{"compound": "MnSc2HfSe6", "space_group": "I41/amd", "method": "r2SCAN+rVV10", "volume [Å^3/atom]": 25.0}
{"compound": "Cu3SF", "space_group": "P1", "method": "r2SCAN+rVV10", "volume [Å^3/atom]": 13.4}
{"compound": "RuNb2O5", "space_group": "P-1", "method": "r²SCAN", "volume [Å^3/atom]": 12.4}
{"compound": "Ti3ON3", "space_group": "I-43m", "method": "r²SCAN", "volume [Å^3/atom]": 10.7}
{"compound": "NbVS3", "space_group": "P-3", "method": "r2SCAN+rVV10", "volume [Å^3/atom]": 17.5}
{"compound": "BaYCu2O5", "space_group": "P4/mmm", "method": "r²SCAN", "volume [Å^3/atom]": 12.4}
{"compound": "Ba2CuSe3", "space_group": "P4/mmm", "method": "r²SCAN", "volume [Å^3/atom]": 29.8}
{"compound": "GeSiS", "space_group": "C222", "method": "r2SCAN+rVV10", "volume [Å^3/atom]": 22.7}
{"compound": "CaMgGe2", "space_group": "P21/m", "method": "r²SCAN", "volume [Å^3/atom]": 23.0}
{"compound": "Ni2B (dinickel boride)", "space_group": "Cmce", "method": "r²SCAN", "volume [Å^3/atom]": 9.0, "experiment": "Ni2B (I4/mcm): volume 8.82 Å³/atom (diffraction)"}
{"compound": "BaCl2", "space_group": "R-3m", "method": "r2SCAN+rVV10", "volume [Å^3/atom]": 41.4, "experiment": "BaCl2 (Fm-3m): volume 32.95 Å³/atom (diffraction)"}
{"compound": "PdGa2O5", "space_group": "Pnnm", "method": "r²SCAN", "volume [Å^3/atom]": 12.8}
{"compound": "Ca2Mg3ZnP4", "space_group": "P-3m1", "method": "LAK", "volume [Å^3/atom]": 21.0}
{"compound": "LiInSnP2S", "space_group": "Pca21", "method": "r²SCAN", "volume [Å^3/atom]": 24.2}
{"compound": "BaPbSn", "space_group": "P63mc", "method": "r2SCAN+rVV10", "volume [Å^3/atom]": 37.6}
{"compound": "Li8FeCo7Ge8", "space_group": "P-4m2", "method": "r²SCAN", "volume [Å^3/atom]": 14.6}